| formula | symmetry | case | method | remark | result | lab value |
|---|---|---|---|---|---|---|
| ordered MgSn0.5Ge0.5O3 | R3, No. 146 | - | DFT (PBEsol) | - | unit cell dimension a 5.132 angstrom; unit-cell edge length c 13.64 angstrom; density ρ 5.378 g/cm³; mean nearest-neighbour distance 1.955 angstrom; average distance from Mg to its 6 nearest neighbors 2.089 angstrom | - |
| (11-20)-oriented ordered Hg0.5Zn0.5Se surface | R3m, No. 160 | film thickness 6.2 Å | DFT (PBEsol) | - | EA 4.35 eV | - |
| MgCdPbO4 | Imma, No. 74 | - | MACE-MPA-0 (machine-learned potential) | - | ΔH_mix relative to Cd2PbO4 (Fd-3m) and Mg2PbO4 (Fd-3m) 29.12 meV atom⁻¹ | - |
| NiClI | R3m, No. 160 | 2D sheet, N = 2 layers | LDA+U | - | max. atomic spin moment ms 1.461 μB | - |
| K2PdCl4 | P4/mmm, No. 123 | neutral vacant K site (VK), 28-atom cell, chemical potentials of the pure elements | r2SCAN meta-GGA | - | E_f 5.03 eV | - |
| Cd3Hg3STe5 | Cm, No. 8 | Cu substituting for Hg (CuHg) (site 1 of 3), 1/9 substitution | DFT (PBEsol) | - | calculated E_gap (HOMO-LUMO) 0.000 eV | - |
| FeNi2B3 | C2/m, No. 12 | - | r2SCAN meta-GGA | - | calculated energy band gap 0.00 eV | - |
| tetragonal PbWO4 | - | - | PET-MAD-S 1.6 (machine-learned potential) | - | V/N 15.0 Å3/atom | volume = 14.99 Å³/atom (290 K, diffraction) |
| RbLiS | P4/nmm | (100) surface, 10.9 Å film | DFT (PBEsol) | - | mean nearest-neighbour distance 2.689 angstrom; extent of the slab's atomic coordinates along the surface normal 9.072 angstrom; shortest interatomic distance 2.379 angstrom | - |
| CsCuO | Cmcm | F substituting for O, 12.5% F | DFT (PBE) | - | total magnetization of the cell 1 μB; max. atomic spin moment ms 0.337 μB | - |
| ordered In0.6Ga0.4P0.6As0.4 | R3m, No. 160 | - | DFT (PBE) | - | unit cell dimension a 4.156 angstrom; unit-cell edge length c 50.88 angstrom | - |
| PtPd2NiSi3Ge | Pm | - | DFT (PBE) | - | electronic DOS in a window of about ±0.4 eV centered on the Fermi energy 0.274 states/eV per atom | - |
| HfZr2GeO8 | Pm, No. 6 | Sc substituting for Zr (ScZr) (site 1 of 2), 1/4 substitution | PBEsol0 | - | calculated largest energy gap near the Fermi level 4.865 eV; calculated E_gap (HOMO-LUMO) 1.320 eV; total magnetization of the cell 1 μB; max. atomic spin moment ms 0.535 μB | - |
| (100)-oriented ordered Ta0.25Nb0.75N surface | Imm2, No. 44 | film thickness 7.4 Å | BLYP | - | electronic DOS in a window of about ±0.2 eV centered on the Fermi energy 0.507 states/eV per atom | - |
| (11-20)-oriented InAl2Sb3 surface | P3m1, No. 156 | film thickness 4.5 Å | HSE06@PBE | - | calculated direct band gap 1.937 eV | - |
| SrHfSb2Te2 | Pmm2, No. 25 | neutral interstitial Hf (Hf_i), biaxially strained by -0.75% in the (100) plane (ordered-cell indices), supercell of 24 atoms | r2SCAN meta-GGA | doubtful: the moment doesn't fit the electron count, so bands are partly filled on this k-mesh | total magnetization of the cell 0.815 μB; max. atomic spin moment ms 0.136 μB | - |
| MgCdSe2 | Pmn21 | (010) surface, 8.5 Å film | HSE06@PBE | - | calculated direct band gap 2.984 eV | - |
| ordered W0.75Mo0.25S2 | Imm2, No. 44 | Fe substituting for Mo (FeMo), 1/4 substitution | MACE-MPA-0 (machine-learned potential) | doubtful: it includes the strain energy of another functional's geometry | substitutional energy 2.26 eV | - |
| InAlAsSb | R3m | - | DFT (PBEsol) | - | electronic DOS in a window of about ±0.2 eV centered on the Fermi energy 0.442 states/eV per atom; Fermi-surface average of vF 7.994 10⁵ m/s | - |
| MgCd4ZnS6 | P3m1, No. 156 | neutral interstitial Cu atom (Cu_i), supercell of 36 atoms | r2SCAN meta-GGA | - | maximum host-atom displacement 0.190 angstrom | - |
| Al3InGa2P3As3 | Cm, No. 8 | Sn substituting for P (SnP) (site 1 of 2), 1/9 substitution | r2SCAN meta-GGA | - | calculated largest energy gap near the Fermi level 1.311 eV; calculated E_gap (HOMO-LUMO) 0.000 eV | - |
| (110)-oriented rutile MgF2 surface | P42/mnm, No. 136 | film thickness 16.4 Å | DFT (PBEsol) | - | calculated direct band gap 5.962 eV | bulk MgF2 (P42/mnm): band gap = 12.4 eV (reflectance) |
| (11-20)-oriented Pb4SnS5 surface | R-3m, No. 166 | film thickness 4.2 Å | DFT (PBE) | - | ionization potential 4.67 eV | - |
| (11-20)-oriented ordered In0.6Al0.4P surface | R3m, No. 160 | film thickness 6.1 Å | DFT (PBEsol) | doubtful: it includes the strain energy of another functional's geometry | surface energy σ 0.80 J/m^2 | - |
| epsilon-Ti2N | P42/mnm | (001) surface, 6.0 Å film | revPBE | - | surface energy σ 2.61 J/m^2 | - |
| (100)-oriented Pb3Si2C surface | I-4m2, No. 119 | film thickness 6.2 Å | PW91 | doubtful: it includes the strain energy of another functional's geometry | surface energy σ 0.29 J/m^2 | - |
| Cu2ReBr6 | R-3, No. 148 | 2D sheet, 1-layer slab | rev-vdW-DF2 | - | formation energy from the elements -0.40 eV per atom | - |
| ordered WS0.5Se1.5 | P-6m2, No. 187 | I substituting for Se (ISe) (site 3 of 3), 1/18 substitution | optB88-vdW | doubtful: the moment doesn't fit the electron count, so bands are partly filled on this k-mesh | total magnetization of the cell 0.536 μB; max. atomic spin moment ms 0.107 μB | - |
| cubic Laves phase ZrMo2 | - | Ni substituting for Mo (NiMo), 1/16 substitution | DFT (PBE) | doubtful: it includes the strain energy of another functional's geometry | substitutional energy 0.30 eV | - |
| 6H-ZnS | P63mc, No. 186 | As substituting for S (AsS) (site 2 of 3), 1/18 substitution | DFT (PBE) | - | substitutional energy 2.49 eV | - |
| ordered Co2Si0.5Ge0.5 | Pmc21, No. 26 | Fe substituting for Co (FeCo) (next to 8 Co, 3 Ge and 2 Si), 12.5% Fe substitution | rSCAN | - | electronic DOS in a window of about ±0.4 eV centered on the Fermi energy 0.662 states/eV per atom; spin polarisation in the vicinity of the Fermi level -41.57 %; total magnetization of the cell 7.362 μB; max. atomic spin moment ms 2.166 μB | - |
| tetragonal WO3 | P4/ncc | Nb substituting for W, 1 in 8 | AM05 | - | substitutional energy 0.12 eV | - |